K2PoI6 (space group I4/m) / MVS / conduction-band effective mass 0.61 m_e
potassium tellurate (K2TeO4) (space group I4/mmm) / DFT-PBEsol / static dielectric constant κ 13.4
Hg5ZnSe2Te4 (space group P3m1) / DFT-r2SCAN / enthalpy of formation -0.26 eV per atom
ordered Cs0.5Rb0.5H2N (space group Pm), +3% biaxial strain in the (001) plane, other dimensions held / DFT-r2SCAN (remark: without LO-TO splitting) / highest phonon wavenumber at q = 0 (without LO–TO splitting) 3437 cm-1
ordered LaInTe0.5Se1.5 (space group Pm) / PET-OMAD-S (machine-learned potential) / Voigt–Reuss–Hill shear modulus 27.61 GPa / modulus of elasticity (Hill average) 70.85 GPa / Hill-averaged Poisson ratio 0.283 / polycrystalline longitudinal sound velocity 3.688 km/s / speed of sound (shear waves, polycrystal) 2.029 km/s / Debye temperature derived from elastic moduli 224.4 K
double perovskite Ba2ScSbO6, +0.75% biaxial strain in the (001) plane / AM05 / calculated VBM–CBM gap 3.40 eV; vs observed: unstrained Ba2ScSbO6 (Fm-3m): band gap = 4.2 eV (powder, diffuse reflectance)
hexagonal tungsten carbide, +1.5% biaxial strain in the (11-20) plane / r2SCAN+SOC / near-Fermi-level density of states (DOS, window half-width ≈ 0.2 eV) 0.123 states/eV per atom / E(ε) − E(0) 13.16 meV/atom / average of the two in-plane principal stresses (tension taken as positive) 13.23 GPa
face-centered cubic platinum, +2% uniaxial strain along [111] / DFT-r2SCAN / lattice constant a 3.947 Å / mass density 21.08 g/cm^3 / average nearest-neighbor distance ⟨dNN⟩ 2.765 Å / minimum distance from Pt to its nearest neighbors 2.765 Å / first-shell Pt bond distance (max.) 2.817 Å / average Poisson strain -0.739 %; vs observed: unstrained Pt (cubic, Fm-3m): density = 21450 kg/m³ (293 K); unstrained Pt (fcc, Fm-3m): a = 3.92 Å
Cd3Zn3S2Se4 (space group P3m1) / DFT-PBEsol / conduction-band effective mass 0.09 m_e
SrBi2O4 (space group C2/m), +0.75% biaxial strain in the (100) plane / HSE06+D3(BJ) / calculated direct gap Eg,dir 3.804 eV / E(ε) − E(0) 0.589 meV/atom / average of the two in-plane principal stresses (tension taken as positive) 0.723 GPa
Li3Lu2ScTe6 (space group P-31m) / DFT-HSE06 / calculated direct gap Eg,dir 2.307 eV
K2TlIn3Br6 (space group C2) / revTPSS / calculated VBM–CBM gap 2.30 eV
La4PAsSb2 (space group P2/m) / DFT-r2SCAN / lattice constant a 7.751 Å / lattice constant b 4.475 Å / cell length c 7.809 Å / mass density 5.880 g/cm^3 / average nearest-neighbor distance ⟨dNN⟩ 3.132 Å / conventional-cell β 109.3 degrees
InTe (space group Fm-3m) / CHGNet 0.3.0 (machine-learned potential) / average volume per atom 31.1 Å³/atom; vs observed: volume = 29.22 Å³/atom (diffraction)
ZnInGaZrN4 (space group Pm) / PET-OMAD-S (machine-learned potential) / enthalpy of formation -0.55 eV per atom
SrCo2CuO4 (space group P4/mmm) / DFT-HSE06 (remark: doubtful: the cell isn't fully relaxed) / frequency of the highest optical mode at Γ in the computed cell 686.1 cm-1 / maximum local spin moment 2.649 Bohr magnetons
LaCoSi3 (space group Fmm2) / DFT-r2SCAN / average volume per atom 16.7 Å³/atom
Li3BiS4 (space group I-42m) / DFT-r2SCAN / average volume per atom 22.4 Å³/atom
Rb2VBr4I2 (space group C2/m) / DFT-HSE06 (remark: doubtful: the cell isn't fully relaxed) / maximum local spin moment 1.198 Bohr magnetons
CdIr3 (space group Imm2) / mBEEF / near-Fermi-level density of states (DOS, window half-width ≈ 0.4 eV) 0.684 states/eV per atom
RuN2 (space group Pnnm), +4.5% uniaxial strain along [001] / DFT-PBEsol / average volume per atom 9.0 Å³/atom
hafnium digermanide (HfGe2) (space group Cmcm), -2% uniaxial strain along [001] / DFT-r2SCAN / first-shell Ge bond distance (max.) 2.874 Å / average Poisson strain 0.648 %
Sr2AuP (space group R-3m) / DFT-PBEsol / bulk modulus B 35 GPa
ordered ScSi0.5Ge0.5 (space group Amm2), +2.25% shear strain between [010] and [001] / OFR2 / near-Fermi-level density of states (DOS, window half-width ≈ 0.2 eV) 0.495 states/eV per atom / mean Fermi speed 4.459 10⁵ m/s / E(ε) − E(0) 1.807 meV/atom / stress in shear 1.400 GPa
TaAu (space group P4/nmm), 4 + 4 superlattice / rMS-RPBEl / enthalpy of formation -0.11 eV per atom
LaPt4Zn (space group P-6m2) / DFT-PBEsol / enthalpy of formation -0.76 eV per atom
CsNa2BN2 (space group I4/mmm) / WC / calculated VBM–CBM gap 2.49 eV
Zr3Co4Ge4 (space group Immm), -2.4% biaxial strain in the (001) plane / PET-OMat-S (machine-learned potential) (remark: without LO-TO splitting) / highest phonon wavenumber at q = 0 (without LO–TO splitting) 321 cm-1
Fe7Ni (space group Im-3m) / PBEsol+SOC / near-Fermi-level density of states (DOS, window half-width ≈ 0.2 eV) 0.987 states/eV per atom / maximum local spin moment 2.546 Bohr magnetons / maximum absolute m_orb over all atomic sites 0.066 Bohr magnetons
SrAgPdSi2 (space group I-4m2) / DFT-HSE06 / enthalpy of formation -0.51 eV per atom
Cs2K3NaH4F2 (space group C2) / DFT-r2SCAN / directional harmonic mean hole mass ⟨1/mh*⟩⁻¹ 2.216 m_e / frequency of the highest optical mode at Γ in the computed cell 893.9 cm-1
ordered AgIn0.5Ga0.5S0.5Se1.5 (space group P1) / optPBE-vdW / mixing energy relative to Ag2In2SSe3 and Ag2Ga2SSe3 in the C2 structure 0.560 meV/atom